| Compound | Symmetry | System | Theory | Remark | Result | expt. |
|---|---|---|---|---|---|---|
| TaTiNb2Re4 | P21/m | 2 + 2 superlattice | DFT (PBE) | - | formation energy from the elements -0.23 eV atom⁻¹ | - |
| ordered CdS0.5Te0.25Se0.25 | P-4m2 | 1 + 1 superlattice | SCAN | - | calculated E_gap 0.85 eV | - |
| ordered Cd0.5Hg0.5S0.5Se0.5 | R3m | - | PET-MAD-S 1.6 (machine-learned potential) | - | formation energy from the elements -0.52 eV atom⁻¹ | - |
| ScNb | P-6m2 | 3 + 3 superlattice | DFT (PBE) | - | mean density of states in a window of roughly ±0.4 eV centred on EF 1.449 states/eV per atom | - |
| MoWS3Se | P3m1 | 1 + 1 superlattice | SevenNet-l3i5+D3(BJ) (machine-learned potential) | - | volume per atom 18.0 A^3/atom | - |
| SbGaSe2Te | - | isolated sheet, two layers, parallel, Se over Se | PBE+D3(BJ) | - | bilayer E_bind per unit area 0.445 J/m² | - |
| Al3Ga3As2Sb4 | Pm | 1 + 1 superlattice | DFT (PBE) | - | volume per atom 28.0 A^3/atom | - |
| MoSe2 (molybdenum(IV) selenide) | - | isolated sheet, two layers, parallel, Se over Se | DFT (r2SCAN) | - | calculated minimum direct band gap 1.622 eV | - |
| MnCoPtNi | Pmmm | - | DFT (PBE) | - | cell parameter a 3.687 Å; lattice constant b 3.697 Å; c-axis lattice parameter 3.720 Å; ρ_calc 12.04 g/cm^3; average nearest-neighbor distance ⟨dNN⟩ 2.611 Å; mean interatomic distance between manganese and its 12 nearest neighbouring atoms 2.617 Å | - |
| YGe2 | P6/mmm | - | optB88-vdW | doubtful: it includes the strain energy of another functional's geometry | formation energy from the elements -0.49 eV atom⁻¹ | - |
| ordered YAlSi0.5Ge0.5 | Amm2 | 1 + 1 superlattice | DFT-LDA | - | formation energy from the elements -0.72 eV atom⁻¹ | - |
| ordered ZnTe0.25S0.25Se0.5 | P3m1 | 2 + 2 superlattice | DFT (r2SCAN) | - | volume per atom 23.3 A^3/atom | - |
| rutile vanadium(IV) oxide | - | - | DFT (r2SCAN) | - | volume per atom 9.8 A^3/atom | volume 9.77 Å³/atom (diffraction) |
| SnSSe | - | sheet | PBE+D3(BJ) | - | cell parameter a 3.740 Å; average nearest-neighbor distance ⟨dNN⟩ 2.638 Å; vertical distance between the top and bottom atoms 3.081 Å | - |
| ordered SnS0.5Se0.5 | P4/mmm | - | DFT (PBEsol) | - | volume per atom 26.2 A^3/atom | - |
| As2FeGaO6 | R3m | - | HSE03 | not the ground state | maximum atom-resolved spin moment 4.204 μ_B | - |
| ScGaIn2O6 | P-6m2 | 1 + 1 superlattice | SevenNet-l3i5+D3(BJ) (machine-learned potential) | - | ΘD (elastic) 468.0 K | - |
| ordered Mg0.5Zn0.5Se | Pca21 | 2 + 2 superlattice | BLYP+D3 | - | volume per atom 24.8 A^3/atom | - |
| FeW | P4/mmm | 3 + 3 superlattice | DFT (PBEsol) | - | ρ_calc 14.85 g/cm^3; average nearest-neighbor distance ⟨dNN⟩ 2.567 Å; cell parameter a 3.049 Å; c-axis lattice parameter 8.650 Å; mean interatomic distance between tungsten and its 8 nearest neighbouring atoms 2.652 Å; mean interatomic distance between iron and its 8 nearest neighbouring atoms 2.539 Å | - |
| CoNiSi2Ge2 | R-3m | 2 + 2 superlattice | DFT-LDA | doubtful: it includes the strain energy of another functional's geometry | formation energy from the elements -0.40 eV atom⁻¹ | - |
| PdCl2 (palladous chloride) | R-3m | - | DFT-LDA | - | volume per atom 19.1 A^3/atom | PdCl2 (Pnnm): volume 23.33 Å³/atom (diffraction) |
| SnO2 (tin(IV) oxide) | - | isolated sheet | DFT (PBEsol) | - | electron affinity 5.80 eV | - |
| AgCu3Ni2Al2 | Pmm2 | - | DFT (r2SCAN) | - | volume per atom 12.5 A^3/atom | - |
| Ca4AsPO | I4mm | 1 + 1 superlattice | DFT (PBEsol) | - | calculated E_gap 1.15 eV | - |
| WSeTe | - | isolated sheet, two layers, parallel, Te over a hollow | DFT-LDA | doubtful | electron affinity 4.32 eV | - |
| ordered Hf1.5Zr1.5CN | R-3 | 2 + 2 superlattice | DFT (PBE) | - | calculated E_gap 0.00 eV | - |
| VTe2 (vanadium(IV) telluride) | - | isolated sheet, two layers, turned 180°, Te over a hollow | rev-vdW-DF2 | doubtful | mean density of states in a window of roughly ±0.2 eV centred on EF 0.339 states/eV per atom; spin polarization around the Fermi energy -25.11 % | - |
| SrCaScReO6 | F-43m | 1 + 1 superlattice | DFT (r2SCAN) | doubtful | magnetization M 0.20 μB/atom | - |
| hcp osmium | - | - | DFT (PBEsol) | - | mean density of states in a window of roughly ±0.4 eV centred on EF 0.597 states/eV per atom; orientationally averaged unscreened plasma frequency 8.559 eV; basal-plane Drude plasma energy ħω_p 8.060 eV; c-axis unscreened plasma energy 9.480 eV; ρ × λ (directional average) 5.509 10⁻¹⁶ Ω m²; in-plane ρ0 × λ (⊥ c) 6.396 10⁻¹⁶ Ω m² | - |
| BiSbSTe2 | - | isolated sheet | r2SCAN+D3(BJ) | doubtful | electron affinity 4.88 eV | - |
| YCl (yttrium monochloride) | - | isolated sheet | DFT (r2SCAN) | - | calculated E_gap 0.00 eV | - |
| MoSTe | R3m | - | PBE+D3(BJ) | - | average electron effective mass 0.49 m0 | - |